DFT results

compound & symmetry & case & functional & remark & volume [Å³ per atom] & observed \\
\hline
UCdNAs & R-3m, No. 166 & - & PBEsol & - & 18.5 & - \\
RbNaAg2Se2 & P-3m1 & - & WC & - & 24.8 & - \\
Hf3TaO & Pm-3m, No. 221 & uniaxial [110] strain of +4.5% & r²SCAN & - & 17.8 & - \\
In4Al3Sb6As & R3m & - & PBEsol & - & 31.3 & - \\
AgVGe & P4/nmm & - & r2SCAN+D3(BJ)-ATM & - & 16.1 & - \\
2H-tungsten disulphide & P6_3/mmc, No. 194 & biaxial ε∥ = -0.75%, (0001) plane & r2SCAN+rVV10 & - & 17.8 & unstrained WS2 (P63/mmc): volume 17.68 Å³/atom (diffraction) \\
Ag2P2O7 & C2/m, No. 12 & - & r²SCAN & - & 12.7 & - \\
Hg4SeS2Te & Pm, No. 6 & - & Stillinger-Weber (force field) & - & 27.8 & - \\
Tl2VF6 & Fm-3m & -0.8% uniaxial strain along [111] & MACE-MPA-0 (machine-learned potential) & - & 19.2 & - \\
Si2CN4 & Aea2, No. 41 & biaxial ε∥ = +0.5%, (001) plane & r2SCAN+D4 & - & 13.2 & - \\
B2 RhAl & Pm-3m & - & TPSS & - & 13.3 & - \\
SnS & Cmc21 & -3% biaxial strain in the (001) plane & r2SCAN+rVV10 & - & 24.2 & unstrained SnS (Pnma): volume 24.31 Å³/atom (diffraction) \\
Mg3ZnO4 & P-6m2, No. 187 & - & r²SCAN & - & 11.0 & - \\
Zr4PdAg & I422, No. 97 & - & HSE06 & - & 20.6 & - \\
Al4PAsSb2 & P3m1, No. 156 & - & HSE06 & - & 25.3 & - \\
Ta2NbC2 & C2/c, No. 15 & - & r²SCAN & - & 13.0 & - \\
wurtzite ZnTe & P63mc & - & MS0 & - & 28.4 & volume 27.59 Å³/atom (diffraction) \\
Ag3NO3Se & R3c, No. 161 & - & PBE0+SOC & - & 15.6 & - \\
CrPdFeNi3 & R3m, No. 160 & - & r²SCAN & not the ground state & 12.4 & - \\
Sr2Mg2PdPtSi4 & C222, No. 21 & biaxial ε∥ = +2.25%, (100) plane & LDA & - & 19.3 & - \\
TiRuO3 & R-3, No. 148 & - & MACE-MPA-0 (machine-learned potential) & doubtful: it relaxed to a cell whose proportions differ from the given one's by over 8% & 10.7 & - \\
K2PdS2 & Immm, No. 71 & - & optB86b-vdW & - & 23.8 & - \\
PdCu & R-3m, No. 166 & - & EAM (force field) & - & 13.7 & PdCu (Pm-3m): volume 13.34 Å³/atom (diffraction) \\
Sc6RuP2 & P-62m, No. 189 & - & PET-OMat-S (machine-learned potential) & - & 19.3 & - \\
MoRu & Pmma & - & MACE-MPA-0 (machine-learned potential) & - & 15.0 & - \\
Nb4Mo3Pt & Pmmm & +3% biaxial strain in the (001) plane & HSE06 & - & 17.0 & - \\
In3Al3PSb5 & P3m1, No. 156 & - & MS-PBEl & - & 31.0 & - \\
Zr2TiAu & P4/mmm & +0.8% biaxial strain in the (100) plane & EAM (force field) & - & 21.1 & - \\
L11 PtCu & R-3m, No. 166 & biaxial ε∥ = +3%, (11-20) plane & MEAM (force field) & - & 14.3 & - \\
Al5P2As3 & Imm2 & - & GFN1-xTB (tight binding) & - & 21.5 & - \\
Sc4C2SSe & P-6m2, No. 187 & - & PBEsol & - & 15.4 & - \\
WC-type hafnium monosulfide & - & biaxial ε∥ = -2.4%, (11-20) plane & mBEEF & - & 16.3 & - \\